When NaAlSe2 (C2/c) is measured, the volume is 24.88 Å³/atom (diffraction). Calculations on NaAlSe2 (space group I-42d) with PET-OMAD-S (machine-learned potential) yield a volume of 25.8 Å³/atom.
With r2SCAN meta-GGA, we obtain for ordered InGa0.5Al0.5O3 (space group P-6m2) (at 5 GPa) a volume of 11.0 Å³/atom.
In the lab, SiP (Cmc21) shows a formation enthalpy of -61.9 kJ/mol (298 K). With HSE06+D3(BJ), we obtain for silicon phosphide (space group R3m) (remark: doubtful: it includes the strain energy of another functional's geometry) a formation energy per atom of -0.15 eV atom⁻¹.
Calculations on Co2PtNiAl2 (space group P4mm) with WC yield an electronic density of states near the Fermi level (within about 0.2 eV) of 0.811 states/eV per atom, a spin polarization around the Fermi energy of -41.12 % and a largest atomic spin magnetic moment of 1.313 μB.
With HSE06 hybrid DFT, we obtain for EuMnSbF (space group Pmmn) a magnetic moment per atom of 0.00 μ_B/atom.
Calculations on Ba2CaSb2 (space group P-3m1) with vdW-DF-cx (remark: without LO-TO splitting) yield a highest phonon wavenumber at q = 0 (without LO–TO splitting) of 133 cm^-1.
Calculations on AgAl5 (space group C2/m) with EAM (force field) yield a lowest q = 0 optical phonon frequency ν_opt (minus sign if imaginary) of 95.82 cm^-1.
Calculations on In2SeMoO8 (space group Cmmm) with HISS yield a volume of 11.2 Å³/atom.